crystal  space group  system  measured  functional  remark  result
ordered In₀.₅Al₀.₅N  P3m1, #156  -  In0.5Al0.5N (alloy, wurtzite, P63mc): optical gap = 2.56 eV (film, sputtered on sapphire, degenerate n-type 10^20-10^21 cm-3, Burstein-Moss shifted)  PBE0@PBE  -  computed largest eigenvalue gap in the neighborhood of the Fermi level 2.702 eV; computed energy gap between occupied and unoccupied states 2.702 eV
ordered Sn₀.₅Ge₀.₅O₂  Immm, #71  -  -  LDA  doubtful: it includes the strain energy of another functional's geometry  E_form -1.85 eV/atom
iron  Fm3̄m, #225  (001) surface plane, 5.1 Å thick  Fe (Im-3m): work function = 4.4 eV ((001) face, approximate value)  PBE  doubtful  workfunction 4.96 eV
ordered CuIn₀.₂₅Ga₀.₇₅O₂  P2/m, #10  -  -  r2SCAN  -  E_form -1.43 eV/atom
Ni2CuAl  Pmm2  (110) surface, 4.2 Å film  -  PBEsol  -  mean nearest-neighbor separation 2.425 angstrom; z_max − z_min of the slab's atomic positions 2.391 angstrom; shortest interatomic contact 2.377 angstrom
B1 hafnium nitride  -  -  volume = 11.53 Å³/atom (diffraction)  PBEsol  doubtful: two programs disagree under PBEsol  average volume per atom 11.3 Å³/atom
ordered Si₀.₅Ge₀.₅  Pm, #6  Bi substitutional on Si (BiSi) (site 3 of 6), site fraction 1/12  -  optB86b-vdW  doubtful: it includes the strain energy of another functional's geometry  ΔE_sub 1.55 eV
half-Heusler TiPtSn  -  neutral O in an interstitial position (Oᵢ), 24-atom cell, chemical potentials of the pure elements  -  PBE  -  formation energy E_f -0.45 eV
MnCoSn  P6₃/mmc, #194  -  -  PBEsol  -  electronic DOS in a window of about ±0.2 eV centered on the Fermi energy 0.771 states/eV per atom; degree of spin polarisation around EF -18.16 %; largest atomic spin magnetic moment 2.902 μB
silver  -  (111) surface plane, 12.0 Å thick  -  PBEsol  -  electronic DOS in a window of about ±0.2 eV centered on the Fermi energy 0.291 states/eV per atom
AlBAs₂  R3m, #160  (112̄0) surface plane, 9.1 Å thick  -  PET-OMAD-S (machine-learned potential)  -  specific surface energy 0.61 J m⁻²
Ga2AlP3  P3m1  Zn substituting for Ga (site 3 of 4), 1 in 12  -  PBEsol  -  cell parameter a 3.854 angstrom; lattice constant c 18.83 angstrom; average distance from the impurity site to the 4 nearest atoms 2.342 angstrom; relative change in volume per atom -0.261 %
HfZrS2Te2  Pm  neutral Zr-on-Hf antisite (site 2 of 2), 24-atom cell, from the pure elements  -  LDA  doubtful: it includes the strain energy of another functional's geometry  formation energy E_f -0.19 eV
Hf₃Zr₄C₂N₅  I4mm, #107  -  -  PBEsol  -  electronic DOS in a window of about ±0.4 eV centered on the Fermi energy 0.264 states/eV per atom
ordered In₂Sc₀.₅Al₀.₅As₂N  P3m1, #156  -  -  PET-MAD-S 1.6 (machine-learned potential)  -  K0 73 GPa
AlGaAs2  P4/mmm  -  -  PBE  -  mass per unit volume 5.338 g/cm³; mean nearest-neighbor separation 2.674 angstrom; average distance between Al and its 6 nearest neighbours 2.677 angstrom; average distance between Ga and its 6 nearest neighbours 2.677 angstrom
TeSe  C2, #5  (100) surface plane, 22.0 Å thick  -  PBE  -  ionisation energy 5.27 eV
InPS4  I-4  -  band gap = 3.44 eV  LDA  -  computed largest eigenvalue gap in the neighborhood of the Fermi level 2.121 eV; computed energy gap between occupied and unoccupied states 2.121 eV
Ni₂AlAs  Pmn2₁, #31  -  -  LDA  -  average volume per atom 12.6 Å³/atom
MoW₂S₆  Cm, #8  -  -  r2SCAN+D3(BJ)  -  reciprocal of the direction-averaged inverse hole effective mass 0.778 m0
beta-MoNi₄  -  (110) surface plane, 4.1 Å thick  -  WC  -  electronic DOS in a window of about ±0.2 eV centered on the Fermi energy 1.428 states/eV per atom
FeRu  Fd3̄m, #227  (001) surface plane, 5.5 Å thick  -  optB88-vdW  not the ground state  specific surface energy 2.92 J m⁻²
ordered Ge₀.₅Si₂.₅N₄  Pm, #6  S substitutional on N (SN) (site 5 of 8), site fraction 1/16  -  MACE-MPA-0 (machine-learned potential)  -  ΔE_sub 2.90 eV
aluminum nitride  -  thin film exposing the (0001) face, approximately 15 Å thick, with Sc on the outermost Al sites  -  PBEsol  -  ionisation energy 3.65 eV